Calculations on orthorhombic gadolinium aluminate(1 0 0) surface (5.3 Å thick) with HSE12s yield a computed VBM–CBM gap of 4.7 eV. In the lab, bulk GdAlO3 (Pnma) shows an optical gap of 7.08 eV (host exciton energy).

With HSE, we obtain for AlIn2N3(11-20) surface (P-3m1) (7.9 Å thick) a computed VBM–CBM gap of 0.0 eV.

Calculations on NbCrBa2O6 (Fm-3m) with r²SCAN-L (remark: not the ground state) yield a computed VBM–CBM gap of 1.4 eV.

Calculations on AgTaS2 (P63/mmc) with HSE yield a computed VBM–CBM gap of 0.0 eV.

With BEEF-vdW, we obtain for LaRhSn2 (Cmcm) a computed VBM–CBM gap of 0.0 eV.

Calculations on Bi2Ba5O2(1 1 0) surface (C2/m) (10.3 Å thick) with GGA-PBEsol yield a computed VBM–CBM gap of 0.5 eV.

Calculations on Gd2SCl4(0 0 1) surface (C2/c) (3.4 Å thick) with HISS yield a computed VBM–CBM gap of 3.9 eV.

Calculations on Mn2MgF6(0001) surface (R-3) (10.1 Å thick) with r²SCAN+rVV10 yield a computed VBM–CBM gap of 3.3 eV.

Calculations on RhSr6Sb2(10-10) surface (P-62m) (15.0 Å thick) with HSE yield a computed VBM–CBM gap of 0.0 eV.

With HSE, we obtain for the (100) surface of V2MnPd8 (C2/m) (13.2 Å film) a computed VBM–CBM gap of 0.0 eV.

With r²SCAN, we obtain for a (110) thin film of Pt2Nb (~10 Å thick) a computed VBM–CBM gap of 0.0 eV.

Calculations on CoZnTe2O6 (P21/c) with r²SCAN yield a computed VBM–CBM gap of 1.5 eV.

With HSE, we obtain for BiCu2Sc2(1 0 1) surface (P4/mbm) (8.4 Å thick) a computed VBM–CBM gap of 0.0 eV.

Calculations on SnZrHfS2Te3Se (Cm) with HSE06+D3(BJ) yield a computed VBM–CBM gap of 0.0 eV.

With DFT-LDA, we obtain for Sn2Co3Sc2 (Cm) a computed VBM–CBM gap of 0.0 eV.

With HISS, we obtain for a (001) film of NbRh (about 11 Å thick, with Ta for the outermost Nb) a computed VBM–CBM gap of 0.0 eV.

Calculations on B19 RhMo with HSE yield a computed VBM–CBM gap of 0.0 eV. In experiments on RhMo (phase not stated), the band gap is 0 eV (a metal, no gap).

With GGA-PBEsol, we obtain for AgNi2Si(1 1 0) surface (P4/mmm) (5.8 Å thick) a computed VBM–CBM gap of 0.0 eV.

With r²SCAN+rVV10, we obtain for the (11-20) surface of SrIn2SnO6 (R-3) (11.1 Å film) a computed VBM–CBM gap of 2.3 eV.

Calculations on VMnKF6(11-20) surface (P312) (8.2 Å thick) with HISS yield a computed VBM–CBM gap of 4.5 eV.

With GGA-PBEsol, we obtain for the (010) surface of La3PdGe3 (Imm2) (10.8 Å film) a computed VBM–CBM gap of 0.0 eV.

With optB88-vdW, we obtain for the (101) surface of Li2O (P42/mnm) (10.0 Å film) a computed VBM–CBM gap of 3.1 eV. Measurements on bulk Li2O (Fm-3m) find an optical gap of 6.6 eV (optical absorption).

With GGA-PBEsol, we obtain for Al2GaHf (Fmmm) a computed VBM–CBM gap of 0.0 eV.

Calculations on GeSeTe (C2/m) with PBEsol+D3(BJ) yield a computed VBM–CBM gap of 0.0 eV.